First-principles data

At the r2SCAN+rVV10 level, K3LaPr2Te6 in C2/m, No. 12 shows a volume of 37.7 Å3/atom.
According to r²SCAN, ZrRh7 in Fm-3m, No. 225 has a K0 of 252 GPa.
At the r²SCAN level, ScNb3Sn2C2 in P3m1, No. 156 shows a real relative permittivity (n² − k²) at 633 nm of 2.1 and an imaginary permittivity ε″ at 633 nm of 19.
According to r²SCAN, Nb2Ru5GeB2 in P4/mbm, No. 127 has an EFG Vzz (Nb) of 6.61 ×10²¹ V/m², a Nb-site field-gradient asymmetry parameter of 0.53, a magnitude of the Nb quadrupole coupling constant of 51.2 MHz, a highest NQR transition frequency for Nb of 8.33 MHz, an EFG Vzz (Ge) of 6.80 ×10²¹ V/m² and a Ge-site field-gradient asymmetry parameter of 0.00.
According to r²SCAN, BaPdPtGa2 in P4/nmm, No. 129 has a small-sphere absorption in water over the 400–700 nm range of 27 μm²/μm³ and a small-sphere absorption in water over the 700–1350 nm range of 5.3 μm²/μm³.
At the r2SCAN + SOC level, NaBiHgF6 in P3, No. 143 shows a valence-band spin splitting Δv of 0.00 meV and a conduction-band spin splitting Δc of 240 meV.
At the r²SCAN level, BaCo8P4 in I4/m shows a stiffness coefficient c11 of 262 GPa, a stiffness coefficient c12 of 99.8 GPa, a stiffness coefficient c13 of 98.6 GPa, a stiffness coefficient c33 of 247 GPa, a stiffness coefficient c44 of 103 GPa and a stiffness coefficient c66 of 56.6 GPa.
In the lab, As2Te3 (C2/m) shows a bulk modulus of 24 GPa (powder, high-pressure X-ray diffraction). According to r2SCAN+rVV10, alpha-arsenic tritelluride has a K0 of 26 GPa.
According to r²SCAN, Sc2HfNiIr2Al3 in Amm2, No. 38 has a reflectance dip wavelength of 610 nm and a reflectivity at the dip of 50 %.
At the r²SCAN level, La2CoSi2 in C2/m, No. 12 shows a magnetic moment per atom of 0.00 Bohr magnetons per atom.
At the r²SCAN level, NaLi2Cl3 in I4/mmm shows a hole effective mass mh* in the (001) plane of 2.3 mₑ and a hole mass parallel to the c-axis of 2.7 mₑ.
At the r²SCAN level, Li2ZnGeSe4 in Pc shows a conduction-band density-of-states effective mass of 1.6 mₑ, a 300 K effective density of conduction-band states NC of 5.2e+19 cm⁻³, an energy difference between the first and second conduction bands of 0.00 eV, a hole effective mass of 0.99 mₑ, an effective hole mass for density of states calculations of 1.2 mₑ and an effective density of states in the valence band at 300 K of 3.3e+19 cm⁻³.
According to r²SCAN, the 99Ru Mössbauer spectrum of HfZr2Ru5Si2 in P4/mbm, No. 127 has an average isomer shift relative to Ru metal of -0.26 mm/s.
According to r2SCAN+U+rVV10, RbMnVCl6 in C2, No. 5 has a first-neighbor distance r(V–Cl) of 2.38 Å, a first-neighbor distance r(Mn–Cl) of 2.52 Å and a first-neighbor distance r(Rb–Cl) of 3.23 Å.
According to r²SCAN, YPt2Zn2 in P21/m has a R at λ = 450 nm of 46 %, a R at λ = 550 nm of 49 %, a R at λ = 633 nm of 54 % and a R at λ = 650 nm of 56 %.
At the r²SCAN level, Ba2HfF8 in Pnma, No. 62 shows a me* along b of 4.0 mₑ, an electron effective mass me* along the a direction of 22 mₑ and a me*[001] of 42 mₑ.
At the HSE06 level, ethylene glycol (C2H6O2) shows a calculated band gap of 7.44 eV.
At the r²SCAN level, ScTiFeSi2 in C2/m, No. 12 shows a volume of 15.1 Å3/atom.
At the r²SCAN level, Li4RhSbO6 in C2, No. 5 shows an E_form of -1.85 eV per atom.
According to r2SCAN+U, Cu2FeScO4 in P-3m1, No. 164 has a spacing between the uppermost valence band and the next one of like spin of 0.00 eV.
According to r²SCAN, tetragonal BaNi2As2 in I4/mmm, No. 139 has a worst-axis ρ0λ of 31.3 ×10⁻¹⁶ Ω m².
According to r2SCAN+rVV10, Ba8Sb5S in I-4, No. 82 has a K0 of 30 GPa.
According to r2SCAN+rVV10, Cu2MnSnTe3S in Cm, No. 8 has a normalized first moment of the occupied S 3p projected density of states about the VBM of -4.33 eV.
According to r²SCAN, PdIr2F9 in P321 has an absolute local spin moment on Pd including SOC of 1.31 Bohr magnetons and a total spin magnetic moment with spin-orbit coupling of 1.96 μB per formula unit.
According to r2SCAN+rVV10, MnRh2Te4 in Fd-3m, No. 227 has a first-neighbor distance r(Rh–Te) of 2.66 Å and a first-neighbor distance r(Mn–Te) of 2.69 Å.
At the r²SCAN level, Rb3Tb2DyO6 in C2/m shows an avg. Bader charge (Rb) of 0.81 e, an avg. Bader charge (Tb) of 2.12 e, an avg. Bader charge (Dy) of 2.12 e and an avg. Bader charge (O) of -1.46 e.
According to r2SCAN+U, FeCrF5 in P-1, No. 2 has a Curie-Weiss temperature θCW of -63 K.
At the r²SCAN level, TiCoPt2 in I4/mmm, No. 139 shows a first-neighbor distance r(Co–Pt) of 2.71 Å and a first-neighbor distance r(Ti–Pt) of 2.71 Å.
According to r²SCAN, MnPd4Au in Cmmm, No. 65 has a magnetic moment per atom of 0.00 Bohr magnetons per atom.
According to r²SCAN, YScAgGa in F-43m has a plasma energy ħω_p of 3.22 eV, an RMS Fermi velocity of 3.84 ×10⁵ m/s and a product of electrical resistivity ρ and carrier mean free path λ of 18.8 ×10⁻¹⁶ Ω m².
At the r2SCAN+rVV10 level, RbCaGeBr5 in C2/c, No. 15 shows an E_form of -1.54 eV per atom.
According to r²SCAN, CeRh3B in Pm-3m, No. 221 has a ρ_calc of 10.2 g/cc.